Computed values

Zn₁₁Sr (I4₁/amd) by r2SCAN meta-GGA -> volume 16 Å³/atom; vs observed: volume 16.61 Å³/atom (298 K, diffraction)
Ca₆Zr₇TcB₁₄O₄₂ (P1) by r2SCAN meta-GGA -> volume 11 Å³/atom
V₄TlSe₆S₂ (Cm) by r2SCAN meta-GGA -> bulk modulus 27 GPa
InGa7As8 (F-43m) by r²SCAN+rVV10 -> energy of formation -0.4 eV/atom
BAs (R3m) by the study of doping limits (r²SCAN+rVV10, against HSE06's band edges) -> n-type doping limit below the conduction-band bottom -0.04 eV, p-type doping limit above the valence-band top -1.16 eV
OsMg₁₅Br₆Cl₂₆ (R3̄m) by r²SCAN+rVV10 -> energy of formation -2.0 eV/atom
Al₄CuBiAg₂O₁₂ (P1̄) by HSE06 hybrid DFT -> theoretical band gap 1.9 eV
Al₂MgSiN₄ (Pmn2₁) by r²SCAN+rVV10 -> bulk modulus 201 GPa